Relaxed structures from a DFT study of interstitial Ni in Bi2Te3 (R-3m)

They can include metastable forms and reference structures, such as a clean host or a free molecule. Learned potentials proposed many of the starting structures, and made any amorphous part.

A periodic cell (20 Bi, 1 Ni and 30 Te atoms, charge +1, net moment 1 μB), relaxed in HSE06 with forces of up to 0.16 eV/Å left:
51
Lattice="-10.9873 3.8061 0 -2.1975 6.3435 -10.4599 -2.1975 -8.8809 -10.4599" pbc="T T T"
Te -4.388 -2.526 -20.887
Bi -13.162 -0.054 -18.855
Bi -8.783 -0.031 -18.861
Te -13.215 2.464 -17.168
Te -10.986 -1.339 -17.146
Te -6.602 -1.337 -17.149
Te -8.82 2.478 -17.139
Te -8.77 -2.513 -14.266
Te -13.163 5.095 -14.253
Te -13.154 -2.485 -14.246
Te -4.374 -2.494 -14.24
Te -10.965 1.304 -14.243
Te -6.58 1.301 -14.233
Te -8.774 5.095 -14.218
Bi -10.975 -3.797 -12.523
Bi -6.597 -3.787 -12.527
Bi -13.183 0.028 -12.515
Bi -8.799 -0.02 -12.545
Bi -4.406 -0.009 -12.498
Bi -10.993 3.791 -12.515
Bi -6.655 3.761 -12.476
Bi -13.12 7.52 -12.523
Te -8.785 -5.09 -10.461
Te -4.399 -5.078 -10.472
Te -10.989 -1.282 -10.462
Te -6.591 -1.292 -10.463
Te -2.209 -1.284 -10.456
Te -4.382 2.526 -10.454
Te -10.983 6.323 -10.462
Te -6.571 6.331 -10.451
Te -8.828 2.501 -10.444
Bi -2.197 -6.529 -8.531
Bi -6.65 1.267 -8.498
Bi -8.729 5.089 -8.481
Bi -8.797 -2.58 -8.408
Bi -4.42 -2.58 -8.405
Bi -11.02 1.193 -8.393
Bi -2.198 1.25 -8.41
Bi -4.398 5.022 -8.38
Te -8.804 -0.054 -6.705
Te -4.457 -0.059 -6.668
Te -6.628 3.742 -6.72
Te -2.204 3.741 -6.673
Te -10.964 3.754 -6.675
Te -2.242 -3.819 -6.613
Ni -2.205 -1.268 -6.169
Te -8.763 2.557 -3.766
Te -4.373 2.58 -3.784
Te -2.191 -1.264 -3.619
Bi -6.574 1.279 -2.048
Bi -2.19 1.373 -2.046

A periodic cell (20 Bi, 1 Ni and 30 Te atoms), relaxed in HSE06 with forces of up to 0.24 eV/Å left:
51
Lattice="-10.9873 3.8061 0 -2.1975 6.3435 -10.4599 -2.1975 -8.8809 -10.4599" pbc="T T T"
Bi -13.182 -0.019 -18.881
Bi -8.787 0.006 -18.871
Te -10.998 -1.313 -17.175
Te -6.609 -1.307 -17.162
Te -13.224 2.493 -17.175
Te -8.774 -2.497 -14.257
Te -13.147 -2.464 -14.244
Te -4.377 -2.48 -14.239
Te -10.96 1.311 -14.237
Te -6.592 1.3 -14.221
Te -13.161 5.107 -14.247
Te -8.764 5.112 -14.227
Bi -13.172 7.601 -12.567
Bi -6.59 -3.781 -12.53
Bi -10.981 -3.742 -12.476
Bi -13.185 0.042 -12.509
Bi -8.797 -0.012 -12.528
Bi -4.401 0.018 -12.485
Bi -10.974 3.818 -12.503
Bi -6.621 3.795 -12.48
Te -2.199 -8.859 -10.46
Te -8.789 -5.062 -10.465
Te -4.399 -5.084 -10.498
Te -6.577 -1.286 -10.453
Te -2.207 -1.26 -10.461
Te -10.998 -1.248 -10.457
Te -8.791 2.524 -10.453
Te -4.383 2.529 -10.454
Te -6.582 6.344 -10.456
Te -11.002 6.353 -10.495
Bi -2.199 -6.418 -8.506
Bi -6.622 1.246 -8.465
Bi -8.756 5.089 -8.5
Bi -4.356 -2.554 -8.35
Bi -8.806 -2.522 -8.394
Bi -2.19 1.237 -8.373
Bi -4.399 5.054 -8.396
Bi -11.117 1.321 -8.244
Te -6.62 -3.84 -6.68
Te -8.821 -0.025 -6.667
Te -6.63 3.763 -6.735
Te -2.21 3.774 -6.684
Te -4.358 -0.068 -6.628
Te -10.994 3.855 -6.571
Te -2.277 -3.913 -6.535
Ni -2.104 -1.379 -6.455
Te -2.196 -1.256 -3.841
Te -8.766 2.589 -3.768
Te -4.383 2.595 -3.799
Bi -6.597 1.301 -2.056
Bi -2.189 1.318 -2.11

A periodic cell (20 Bi, 1 Ni and 30 Te atoms, charge -1, net moment 1 μB), relaxed in HSE06 with forces of up to 0.23 eV/Å left:
51
Lattice="-10.9873 3.8061 0 -2.1975 6.3435 -10.4599 -2.1975 -8.8809 -10.4599" pbc="T T T"
Bi -13.192 -0.039 -18.88
Bi -8.773 0.002 -18.872
Te -10.987 -1.323 -17.189
Te -6.593 -1.321 -17.172
Te -13.237 2.484 -17.174
Te -4.38 -2.504 -14.255
Te -13.153 -2.497 -14.243
Te -8.775 -2.51 -14.24
Te -10.979 1.298 -14.235
Te -6.614 1.311 -14.228
Te -13.18 5.115 -14.248
Te -8.768 5.11 -14.217
Bi -10.99 -3.751 -12.469
Bi -6.579 -3.8 -12.531
Bi -8.822 -0.014 -12.527
Bi -4.399 0.035 -12.52
Bi -13.202 0.053 -12.512
Bi -11.002 3.837 -12.534
Bi -6.62 3.772 -12.473
Bi -13.182 7.675 -12.512
Te -8.789 -5.071 -10.46
Te -4.398 -5.099 -10.498
Te -6.6 -1.281 -10.466
Te -2.229 -1.261 -10.475
Te -11.02 -1.239 -10.453
Te -8.793 2.527 -10.47
Te -4.37 2.502 -10.463
Te -11.001 6.344 -10.495
Te -6.563 6.345 -10.454
Bi -6.624 1.233 -8.463
Bi -8.735 5.098 -8.517
Bi -2.202 -6.399 -8.432
Bi -4.41 -2.603 -8.434
Bi -8.839 -2.52 -8.411
Bi -4.377 5.017 -8.401
Bi -2.162 1.156 -8.304
Bi -11.133 1.387 -8.231
Te -6.648 -3.838 -6.697
Te -4.387 -0.136 -6.653
Te -8.843 -0.022 -6.681
Te -6.621 3.758 -6.745
Te -2.206 3.759 -6.668
Te -2.307 -3.758 -6.54
Ni -1.984 -1.218 -6.461
Te -10.876 3.924 -6.493
Te -2.197 -1.276 -3.86
Te -8.751 2.583 -3.75
Te -4.371 2.577 -3.785
Bi -2.158 1.27 -2.125
Bi -6.595 1.291 -2.037
Te -10.986 3.809 -0.006

A periodic cell (20 Bi, 1 Ni and 30 Te atoms, charge -2), relaxed in HSE06 with forces of up to 0.13 eV/Å left:
51
Lattice="-10.9873 3.8061 0 -2.1975 6.3435 -10.4599 -2.1975 -8.8809 -10.4599" pbc="T T T"
Bi -8.814 -0.003 -18.884
Bi -13.249 -0.048 -18.839
Te -6.606 -1.265 -17.183
Te -13.246 2.59 -17.202
Te -10.995 -1.308 -17.145
Te -4.467 -2.457 -14.384
Te -13.168 -2.563 -14.284
Te -8.821 -2.475 -14.285
Te -11.04 1.365 -14.318
Te -6.668 1.376 -14.258
Te -13.161 5.147 -14.27
Te -8.732 5.072 -14.147
Bi -13.317 0.09 -12.656
Bi -6.642 -3.807 -12.577
Bi -8.856 0.028 -12.592
Bi -4.441 0.013 -12.612
Bi -10.978 3.812 -12.538
Bi -13.121 7.573 -12.473
Bi -11.003 -3.712 -12.435
Bi -6.601 3.74 -12.334
Te -2.327 -1.381 -10.672
Te -4.441 -5.102 -10.554
Te -6.659 -1.214 -10.559
Te -8.789 -5.054 -10.506
Te -11.076 -1.176 -10.53
Te -8.792 2.546 -10.463
Te -13.17 -5.054 -10.443
Te -4.306 2.476 -10.446
Te -10.946 6.329 -10.432
Te -6.56 6.298 -10.387
Bi -4.527 -2.623 -8.564
Bi -2.192 -6.326 -8.493
Bi -8.883 -2.417 -8.469
Bi -6.565 1.217 -8.401
Bi -4.306 4.998 -8.351
Bi -8.744 5.051 -8.379
Bi -11.282 1.724 -8.269
Bi -1.89 0.748 -8.172
Te -6.711 -3.822 -6.785
Te -2.388 -3.723 -6.69
Te -4.344 -0.249 -6.673
Te -8.77 -0.018 -6.737
Te -6.553 3.72 -6.674
Te -2.171 3.789 -6.641
Ni -1.793 -1.205 -6.257
Te -10.707 3.94 -6.115
Te -2.159 -1.322 -3.767
Te -4.373 2.557 -3.801
Te -8.695 2.544 -3.69
Bi -2.175 1.255 -2.126
Bi -6.586 1.239 -1.959

A periodic cell (20 Bi, 1 Ni and 30 Te atoms, charge +2), relaxed in HSE06 with forces of up to 0.13 eV/Å left:
51
Lattice="-10.9873 3.8061 0 -2.1975 6.3435 -10.4599 -2.1975 -8.8809 -10.4599" pbc="T T T"
Te -4.41 -2.503 -20.879
Bi -13.148 -0.056 -18.853
Bi -8.77 -0.022 -18.866
Te -13.209 2.455 -17.158
Te -10.975 -1.324 -17.135
Te -6.599 -1.336 -17.137
Te -13.161 -2.501 -14.271
Te -8.777 -2.518 -14.284
Te -4.377 -2.491 -14.253
Te -10.968 1.295 -14.255
Te -13.144 5.065 -14.268
Te -6.6 1.284 -14.228
Te -8.782 5.089 -14.226
Bi -10.971 -3.808 -12.538
Bi -6.607 -3.776 -12.53
Bi -13.184 0.038 -12.526
Bi -8.817 -0.042 -12.547
Bi -4.412 -0.021 -12.496
Bi -6.695 3.725 -12.479
Bi -10.995 3.772 -12.524
Bi -13.075 7.462 -12.53
Te -8.786 -5.092 -10.467
Te -4.398 -5.088 -10.486
Te -10.999 -1.293 -10.458
Te -6.582 -1.301 -10.461
Te -2.209 -1.294 -10.466
Te -4.377 2.532 -10.455
Te -10.988 6.316 -10.463
Te -6.574 6.333 -10.451
Te -8.823 2.476 -10.425
Bi -2.183 -6.581 -8.533
Bi -6.667 1.286 -8.497
Bi -8.675 5.131 -8.476
Bi -8.795 -2.588 -8.416
Bi -4.424 -2.547 -8.398
Bi -11.022 1.164 -8.416
Bi -2.214 1.272 -8.421
Bi -4.396 5.018 -8.364
Te -6.616 -3.857 -6.682
Te -8.802 -0.052 -6.71
Te -6.63 3.741 -6.707
Te -2.204 3.74 -6.667
Te -10.979 3.752 -6.697
Te -4.441 -0.056 -6.645
Te -2.245 -3.68 -6.497
Ni -2.192 -1.213 -6.085
Te -8.767 2.551 -3.783
Te -4.384 2.585 -3.811
Te -2.193 -1.309 -3.632
Bi -6.567 1.277 -2.054
Bi -2.204 1.442 -2.075

A periodic cell (20 Bi, 1 Ni and 30 Te atoms, charge +2, net moment 2 μB), relaxed in HSE06:
51
Lattice="-10.9873 3.8061 0 -2.1975 6.3435 -10.4599 -2.1975 -8.8809 -10.4599" pbc="T T T"
Te -4.39 -2.53 -20.875
Bi -13.144 -0.063 -18.851
Bi -8.776 -0.015 -18.85
Te -13.219 2.451 -17.161
Te -10.97 -1.325 -17.127
Te -6.601 -1.345 -17.143
Te -13.151 -2.488 -14.253
Te -8.775 -2.522 -14.285
Te -10.972 1.299 -14.264
Te -13.168 5.077 -14.282
Te -4.376 -2.494 -14.244
Te -6.59 1.288 -14.236
Te -8.776 5.094 -14.234
Bi -8.814 -0.037 -12.558
Bi -11.025 3.794 -12.556
Bi -10.96 -3.809 -12.532
Bi -6.606 -3.788 -12.531
Bi -13.175 0.045 -12.52
Bi -4.42 -0.022 -12.489
Bi -6.707 3.724 -12.475
Bi -13.068 7.473 -12.515
Te -8.786 -5.098 -10.465
Te -4.402 -5.058 -10.462
Te -10.995 -1.301 -10.464
Te -6.603 -1.29 -10.472
Te -2.206 -1.278 -10.468
Te -4.381 2.527 -10.457
Te -10.967 6.305 -10.453
Te -8.83 2.487 -10.422
Te -6.569 6.338 -10.437
Bi -2.195 -6.575 -8.541
Bi -6.715 1.288 -8.544
Bi -2.207 1.276 -8.45
Bi -8.631 5.148 -8.497
Bi -8.808 -2.595 -8.408
Bi -4.45 -2.556 -8.421
Bi -11.032 1.152 -8.439
Bi -4.388 5.004 -8.364
Te -6.622 -3.854 -6.672
Te -8.817 -0.053 -6.723
Te -4.452 -0.068 -6.662
Te -10.948 3.74 -6.723
Te -6.624 3.736 -6.714
Te -2.197 3.734 -6.667
Te -2.26 -3.749 -6.594
Ni -2.183 -1.229 -6.021
Te -8.763 2.549 -3.781
Te -4.369 2.581 -3.799
Te -2.191 -1.261 -3.494
Bi -6.564 1.282 -2.055
Bi -2.172 1.461 -2.036

A periodic cell (20 Bi, 1 Ni and 30 Te atoms, charge +2, net moment 2 μB), relaxed in DD-RSH-CAM with forces of up to 0.18 eV/Å left:
51
Lattice="-10.9873 3.8061 0 -2.1975 6.3435 -10.4599 -2.1975 -8.8809 -10.4599" pbc="T T T"
Te -15.369 1.258 -20.888
Bi -13.15 -0.057 -18.836
Bi -8.781 -0.018 -18.832
Te -10.97 -1.33 -17.101
Te -6.6 -1.341 -17.109
Te -13.229 2.456 -17.13
Te -8.825 2.482 -17.098
Te -13.138 -2.475 -14.279
Te -8.77 -2.517 -14.312
Te -4.375 -2.492 -14.274
Te -10.977 1.306 -14.301
Te -6.59 1.293 -14.265
Te -13.171 5.089 -14.305
Te -8.773 5.103 -14.258
Bi -8.818 -0.031 -12.575
Bi -11.034 3.801 -12.576
Bi -10.958 -3.814 -12.538
Bi -6.605 -3.789 -12.544
Bi -13.177 0.048 -12.529
Bi -4.42 -0.019 -12.503
Bi -6.725 3.724 -12.458
Bi -13.05 7.481 -12.484
Te -8.785 -5.098 -10.461
Te -4.401 -5.047 -10.451
Te -10.993 -1.298 -10.461
Te -6.613 -1.286 -10.473
Te -2.21 -1.277 -10.461
Te -4.384 2.527 -10.45
Te -8.856 2.488 -10.42
Te -10.942 6.3 -10.445
Te -6.547 6.344 -10.442
Bi -6.728 1.288 -8.555
Bi -2.205 -6.568 -8.535
Bi -2.207 1.286 -8.459
Bi -8.623 5.146 -8.498
Bi -8.815 -2.597 -8.391
Bi -4.476 -2.574 -8.445
Bi -11.031 1.139 -8.45
Bi -4.382 5.012 -8.351
Te -8.82 -0.057 -6.695
Te -4.489 -0.051 -6.666
Te -6.618 3.73 -6.688
Te -10.905 3.769 -6.726
Te -2.274 -3.848 -6.619
Te -2.198 3.732 -6.638
Ni -2.185 -1.247 -6.037
Te -8.753 2.553 -3.801
Te -4.355 2.587 -3.824
Te -2.189 -1.263 -3.419
Bi -6.549 1.29 -2.059
Bi -2.155 1.46 -2.028

A periodic cell (20 Bi, 1 Ni and 30 Te atoms, charge +1, net moment 1 μB), relaxed in DD-RSH-CAM with forces of up to 0.11 eV/Å left:
51
Lattice="-10.9873 3.8061 0 -2.1975 6.3435 -10.4599 -2.1975 -8.8809 -10.4599" pbc="T T T"
Te -15.369 1.262 -20.894
Bi -13.16 -0.05 -18.843
Bi -8.788 -0.03 -18.846
Te -10.985 -1.337 -17.109
Te -6.601 -1.338 -17.118
Te -13.221 2.465 -17.132
Te -8.822 2.475 -17.1
Te -13.148 -2.488 -14.275
Te -8.765 -2.51 -14.3
Te -4.373 -2.493 -14.272
Te -10.972 1.309 -14.284
Te -6.577 1.301 -14.263
Te -13.168 5.091 -14.289
Te -8.77 5.102 -14.253
Bi -8.801 -0.016 -12.558
Bi -10.967 -3.798 -12.531
Bi -6.596 -3.793 -12.538
Bi -13.178 0.028 -12.524
Bi -4.408 -0.012 -12.504
Bi -11.001 3.799 -12.536
Bi -6.675 3.755 -12.462
Bi -13.103 7.515 -12.51
Te -8.785 -5.092 -10.462
Te -4.401 -5.06 -10.457
Te -10.987 -1.287 -10.465
Te -6.601 -1.29 -10.471
Te -2.21 -1.282 -10.456
Te -4.386 2.523 -10.455
Te -10.964 6.315 -10.454
Te -8.847 2.497 -10.443
Te -6.564 6.338 -10.449
Bi -2.198 -6.516 -8.523
Bi -6.665 1.268 -8.507
Bi -8.71 5.094 -8.479
Bi -8.801 -2.584 -8.397
Bi -4.433 -2.577 -8.405
Bi -11.021 1.185 -8.399
Bi -2.197 1.264 -8.426
Bi -4.397 5.022 -8.369
Te -8.809 -0.057 -6.677
Te -4.494 -0.038 -6.669
Te -6.626 3.735 -6.685
Te -10.928 3.768 -6.687
Te -2.248 -3.884 -6.625
Te -2.205 3.739 -6.641
Ni -2.203 -1.256 -6.141
Te -8.761 2.561 -3.799
Te -4.364 2.575 -3.816
Te -2.192 -1.264 -3.556
Bi -6.57 1.282 -2.059
Bi -2.178 1.386 -2.031

A periodic cell (20 Bi, 1 Ni and 30 Te atoms, charge -1, net moment 1 μB), relaxed in DD-RSH-CAM with forces of up to 0.12 eV/Å left:
51
Lattice="-10.9873 3.8061 0 -2.1975 6.3435 -10.4599 -2.1975 -8.8809 -10.4599" pbc="T T T"
Bi -13.16 -0.052 -18.87
Bi -8.761 0.029 -18.888
Te -10.941 -1.293 -17.152
Te -6.6 -1.329 -17.149
Te -13.234 2.478 -17.139
Te -13.134 -2.544 -14.376
Te -8.749 -2.535 -14.307
Te -4.357 -2.517 -14.275
Te -10.994 1.283 -14.274
Te -13.179 5.088 -14.306
Te -6.623 1.318 -14.24
Te -8.781 5.102 -14.228
Bi -13.191 0 -12.554
Bi -11.054 3.833 -12.592
Bi -6.572 -3.803 -12.55
Bi -10.982 -3.68 -12.488
Bi -8.858 -0.025 -12.547
Bi -4.405 0.022 -12.548
Bi -13.125 7.658 -12.452
Bi -6.705 3.748 -12.403
Te -8.785 -5.066 -10.475
Te -4.373 -5.039 -10.479
Te -6.615 -1.283 -10.478
Te -2.238 -1.28 -10.503
Te -4.372 2.499 -10.453
Te -10.966 6.314 -10.455
Te -6.571 6.348 -10.461
Te -11.01 -1.211 -10.411
Te -8.856 2.474 -10.429
Bi -6.685 1.252 -8.482
Bi -2.207 -6.462 -8.449
Bi -8.848 -2.528 -8.425
Bi -4.428 -2.533 -8.448
Bi -2.121 1.186 -8.429
Bi -4.376 5.016 -8.401
Bi -8.722 5.095 -8.422
Bi -11.133 1.31 -8.324
Te -2.279 -3.883 -6.672
Te -6.632 -3.835 -6.686
Te -8.884 -0.007 -6.692
Te -6.599 3.739 -6.679
Te -2.201 3.735 -6.697
Te -4.428 -0.042 -6.649
Te -10.891 4.158 -6.373
Ni -1.957 -1.256 -6.231
Te -8.762 2.622 -3.754
Te -4.351 2.559 -3.837
Te -2.239 -1.278 -3.63
Bi -6.572 1.313 -2.066
Bi -2.145 1.322 -2.095
Te -10.953 3.77 -0.041

A periodic cell (20 Bi, 1 Ni and 30 Te atoms, charge -2), relaxed in DD-RSH-CAM with forces of up to 0.13 eV/Å left:
51
Lattice="-10.9873 3.8061 0 -2.1975 6.3435 -10.4599 -2.1975 -8.8809 -10.4599" pbc="T T T"
Bi -8.828 0.017 -18.869
Bi -13.251 -0.045 -18.82
Te -6.627 -1.264 -17.172
Te -13.267 2.606 -17.188
Te -11.006 -1.316 -17.125
Te -4.483 -2.465 -14.427
Te -13.194 -2.487 -14.271
Te -8.835 -2.482 -14.341
Te -11.059 1.37 -14.345
Te -6.676 1.382 -14.284
Te -13.161 5.138 -14.306
Te -8.718 5.061 -14.163
Bi -6.667 -3.794 -12.586
Bi -8.848 0.022 -12.63
Bi -4.446 -0.006 -12.633
Bi -13.336 0.129 -12.634
Bi -11.01 -3.689 -12.451
Bi -10.983 3.8 -12.542
Bi -13.126 7.567 -12.504
Bi -6.601 3.732 -12.307
Te -2.337 -1.326 -10.622
Te -11.085 -1.183 -10.552
Te -6.668 -1.217 -10.581
Te -8.815 -5.05 -10.514
Te -4.465 -5.075 -10.55
Te -8.774 2.53 -10.501
Te -2.195 -8.845 -10.441
Te -4.282 2.463 -10.419
Te -10.962 6.306 -10.39
Te -6.569 6.311 -10.389
Bi -2.211 -6.347 -8.536
Bi -4.502 -2.592 -8.513
Bi -8.894 -2.419 -8.478
Bi -6.529 1.219 -8.382
Bi -8.75 5.024 -8.382
Bi -4.326 4.991 -8.351
Bi -11.198 1.656 -8.312
Bi -1.863 0.791 -8.208
Te -6.735 -3.794 -6.753
Te -2.434 -3.763 -6.651
Te -4.355 -0.158 -6.672
Te -8.787 -0.003 -6.723
Te -6.556 3.712 -6.638
Te -2.191 3.787 -6.611
Ni -1.446 -1.507 -6.168
Te -10.728 4.069 -6.082
Te -2.157 -1.339 -3.757
Te -4.394 2.548 -3.823
Te -8.703 2.532 -3.731
Bi -2.193 1.276 -2.115
Bi -6.59 1.233 -1.982

A periodic cell (20 Bi, 1 Ni and 30 Te atoms, charge -2), relaxed in DD-RSH-CAM with forces of up to 0.15 eV/Å left:
51
Lattice="-10.9873 3.8061 0 -2.1975 6.3435 -10.4599 -2.1975 -8.8809 -10.4599" pbc="T T T"
Te -15.363 1.262 -20.913
Bi -8.799 0.021 -18.875
Bi -13.231 -0.073 -18.824
Te -13.262 2.552 -17.18
Te -10.968 -1.292 -17.122
Te -6.604 -1.283 -17.143
Te -4.467 -2.455 -14.409
Te -11.056 1.343 -14.374
Te -13.141 -2.502 -14.285
Te -8.827 -2.488 -14.348
Te -6.725 1.402 -14.303
Te -13.174 5.171 -14.329
Te -8.74 5.074 -14.205
Bi -13.309 0.111 -12.655
Bi -6.649 -3.802 -12.593
Bi -8.873 0.03 -12.619
Bi -4.453 0.037 -12.63
Bi -11.016 3.811 -12.609
Bi -10.97 -3.697 -12.437
Bi -13.107 7.567 -12.433
Bi -6.662 3.709 -12.302
Te -2.358 -1.306 -10.672
Te -6.662 -1.229 -10.575
Te -8.791 -5.069 -10.502
Te -4.442 -5.045 -10.541
Te -11.087 -1.176 -10.518
Te -8.871 2.502 -10.463
Te -4.325 2.451 -10.43
Te -10.946 6.275 -10.42
Te -6.551 6.322 -10.374
Bi -2.212 -6.4 -8.531
Bi -4.512 -2.577 -8.508
Bi -8.9 -2.443 -8.48
Bi -6.605 1.223 -8.405
Bi -11.224 1.667 -8.369
Bi -8.684 5.067 -8.391
Bi -1.947 0.791 -8.33
Bi -4.313 4.972 -8.326
Te -6.721 -3.785 -6.743
Te -2.38 -3.824 -6.694
Te -4.361 -0.139 -6.697
Te -8.821 -0.017 -6.711
Te -6.544 3.697 -6.628
Te -2.172 3.722 -6.632
Te -10.644 4.167 -6.098
Ni -1.442 -1.468 -6.043
Te -4.369 2.543 -3.831
Te -8.72 2.554 -3.721
Te -2.247 -1.301 -3.578
Bi -2.164 1.352 -2.082
Bi -6.589 1.227 -2.001

A periodic cell (20 Bi, 1 Ni and 30 Te atoms, charge +2), relaxed in DD-RSH-CAM with forces of up to 0.10 eV/Å left:
51
Lattice="-10.9873 3.8061 0 -2.1975 6.3435 -10.4599 -2.1975 -8.8809 -10.4599" pbc="T T T"
Te -4.402 -2.532 -20.888
Bi -13.151 -0.054 -18.844
Bi -8.781 -0.018 -18.844
Te -10.976 -1.326 -17.102
Te -6.604 -1.344 -17.113
Te -13.221 2.454 -17.132
Te -8.823 2.479 -17.103
Te -13.147 -2.478 -14.29
Te -8.775 -2.513 -14.316
Te -4.375 -2.489 -14.274
Te -10.97 1.304 -14.295
Te -6.586 1.293 -14.266
Te -13.159 5.076 -14.31
Te -8.774 5.098 -14.254
Bi -8.811 -0.032 -12.569
Bi -11.019 3.789 -12.554
Bi -10.965 -3.81 -12.546
Bi -6.609 -3.78 -12.54
Bi -13.175 0.046 -12.53
Bi -4.411 -0.017 -12.504
Bi -6.705 3.722 -12.465
Bi -13.055 7.467 -12.503
Te -8.788 -5.093 -10.462
Te -4.404 -5.054 -10.457
Te -10.994 -1.3 -10.462
Te -6.607 -1.285 -10.473
Te -2.21 -1.28 -10.459
Te -8.835 2.485 -10.426
Te -4.379 2.524 -10.45
Te -10.963 6.3 -10.446
Te -6.561 6.341 -10.443
Bi -2.196 -6.568 -8.533
Bi -6.707 1.289 -8.525
Bi -8.636 5.148 -8.488
Bi -8.802 -2.597 -8.401
Bi -4.462 -2.571 -8.434
Bi -11.025 1.146 -8.446
Bi -2.209 1.28 -8.433
Bi -4.386 5.012 -8.356
Te -8.819 -0.056 -6.692
Te -6.626 3.737 -6.682
Te -10.923 3.751 -6.697
Te -2.267 -3.798 -6.6
Te -4.486 -0.069 -6.643
Te -2.203 3.736 -6.639
Ni -2.187 -1.25 -6.034
Te -8.761 2.55 -3.809
Te -4.37 2.589 -3.83
Te -2.179 -1.257 -3.472
Bi -6.557 1.286 -2.061
Bi -2.174 1.46 -2.046

A periodic cell (20 Bi and 30 Te atoms), relaxed in HSE06:
50
Lattice="-10.9873 3.8061 0 -2.1975 6.3435 -10.4599 -2.1975 -8.8809 -10.4599" pbc="T T T"
Bi -13.196 -0.025 -18.874
Bi -8.806 -0.011 -18.859
Te -13.224 2.507 -17.158
Te -11.013 -1.315 -17.142
Te -6.625 -1.3 -17.144
Te -8.788 -2.487 -14.251
Te -10.991 1.325 -14.254
Te -13.179 -2.487 -14.233
Te -4.398 -2.484 -14.246
Te -6.589 1.322 -14.236
Te -13.179 5.129 -14.243
Te -8.769 5.122 -14.226
Bi -11.001 -3.778 -12.51
Bi -6.61 -3.787 -12.521
Bi -13.204 0.043 -12.516
Bi -8.806 0.025 -12.535
Bi -4.411 0.025 -12.517
Bi -10.995 3.821 -12.521
Bi -6.603 3.824 -12.488
Bi -13.182 7.62 -12.507
Te -8.8 -5.069 -10.461
Te -4.416 -5.065 -10.471
Te -11.013 -1.266 -10.478
Te -6.622 -1.258 -10.486
Te -2.211 -1.263 -10.473
Te -8.803 2.539 -10.464
Te -2.205 6.342 -10.459
Te -4.403 2.531 -10.444
Te -10.982 6.337 -10.448
Te -6.593 6.336 -10.437
Bi -2.214 -6.369 -8.437
Bi -4.413 -2.555 -8.44
Bi -8.825 -2.545 -8.431
Bi -6.599 1.249 -8.422
Bi -11.009 1.261 -8.399
Bi -2.207 1.254 -8.385
Bi -8.788 5.049 -8.407
Bi -4.406 5.056 -8.401
Te -2.244 -3.85 -6.705
Te -6.635 -3.833 -6.703
Te -8.824 -0.045 -6.692
Te -4.433 -0.039 -6.691
Te -11.013 3.758 -6.674
Te -6.61 3.753 -6.683
Te -2.216 3.765 -6.665
Te -2.182 -1.232 -3.771
Te -8.771 2.569 -3.766
Te -4.384 2.576 -3.78
Bi -2.198 1.279 -2.074
Bi -6.599 1.284 -2.036

A periodic cell (20 Bi and 30 Te atoms), relaxed in DD-RSH-CAM:
50
Lattice="-10.9873 3.8061 0 -2.1975 6.3435 -10.4599 -2.1975 -8.8809 -10.4599" pbc="T T T"
Bi -13.195 -0.025 -18.859
Bi -8.8 -0.015 -18.85
Te -11.014 -1.317 -17.108
Te -6.622 -1.303 -17.111
Te -13.225 2.506 -17.127
Te -13.17 -2.486 -14.26
Te -8.785 -2.48 -14.278
Te -4.394 -2.475 -14.275
Te -10.99 1.335 -14.285
Te -6.589 1.332 -14.265
Te -13.173 5.14 -14.268
Bi -10.992 -3.771 -12.509
Bi -6.604 -3.78 -12.53
Bi -13.202 0.043 -12.531
Bi -8.803 0.034 -12.544
Bi -4.406 0.031 -12.524
Bi -10.995 3.827 -12.53
Bi -6.597 3.828 -12.494
Bi -13.176 7.625 -12.511
Te -8.796 -5.068 -10.457
Te -4.415 -5.062 -10.469
Te -11.016 -1.262 -10.48
Te -6.625 -1.253 -10.489
Te -2.211 -1.261 -10.473
Te -8.804 2.541 -10.463
Te -2.2 6.341 -10.454
Te -4.401 2.535 -10.445
Te -10.978 6.336 -10.44
Te -6.588 6.335 -10.432
Bi -2.214 -6.366 -8.427
Bi -4.419 -2.553 -8.423
Bi -8.829 -2.545 -8.428
Bi -11.008 1.257 -8.382
Bi -6.603 1.251 -8.412
Bi -2.202 1.251 -8.376
Bi -8.783 5.047 -8.393
Bi -4.402 5.053 -8.382
Te -6.642 -3.834 -6.675
Te -2.247 -3.849 -6.675
Te -8.827 -0.046 -6.661
Te -4.433 -0.048 -6.664
Te -6.609 3.744 -6.645
Te -11.015 3.75 -6.643
Te -2.213 3.751 -6.633
Te -6.569 -1.217 -3.795
Te -2.172 -1.229 -3.796
Te -8.764 2.577 -3.787
Te -4.376 2.58 -3.805
Bi -2.19 1.284 -2.073
Bi -6.59 1.284 -2.046

A periodic cell (20 Bi, 1 Ni and 30 Te atoms), relaxed in DD-RSH-CAM with forces of up to 0.13 eV/Å left:
51
Lattice="-10.9873 3.8061 0 -2.1975 6.3435 -10.4599 -2.1975 -8.8809 -10.4599" pbc="T T T"
Bi -13.196 -0.022 -18.883
Bi -8.817 0.008 -18.871
Te -11.008 -1.299 -17.161
Te -13.251 2.495 -17.154
Te -6.631 -1.296 -17.148
Te -8.859 2.498 -17.122
Te -8.789 -2.492 -14.33
Te -4.391 -2.454 -14.258
Te -13.165 -2.381 -14.263
Te -10.992 1.327 -14.27
Te -13.188 5.092 -14.278
Te -6.6 1.311 -14.215
Te -8.786 5.098 -14.228
Bi -6.616 -3.77 -12.555
Bi -8.812 -0.023 -12.581
Bi -13.164 7.579 -12.618
Bi -10.998 -3.706 -12.496
Bi -4.418 0.015 -12.472
Bi -13.202 0.072 -12.483
Bi -10.993 3.803 -12.498
Bi -6.67 3.785 -12.411
Te -2.217 -8.848 -10.472
Te -8.817 -5.062 -10.491
Te -4.427 -5.066 -10.511
Te -11.012 -1.298 -10.518
Te -6.625 -1.277 -10.472
Te -8.8 2.529 -10.49
Te -11.006 6.352 -10.466
Te -6.595 6.368 -10.476
Te -2.221 -1.232 -10.393
Te -4.391 2.547 -10.438
Bi -2.211 -6.468 -8.54
Bi -8.749 5.085 -8.512
Bi -4.42 -2.563 -8.394
Bi -8.823 -2.544 -8.399
Bi -6.588 1.23 -8.39
Bi -4.436 5.055 -8.403
Bi -11.034 1.254 -8.29
Bi -2.183 1.279 -8.33
Te -6.64 3.753 -6.686
Te -2.252 3.813 -6.65
Te -2.388 -3.922 -6.562
Te -8.823 -0.062 -6.639
Te -4.422 -0.061 -6.637
Te -10.947 4.113 -6.474
Ni -12.234 2.067 -6.184
Te -2.184 -1.248 -3.827
Te -8.776 2.562 -3.845
Te -4.407 2.605 -3.849
Bi -2.193 1.353 -2.157
Bi -6.63 1.3 -2.093
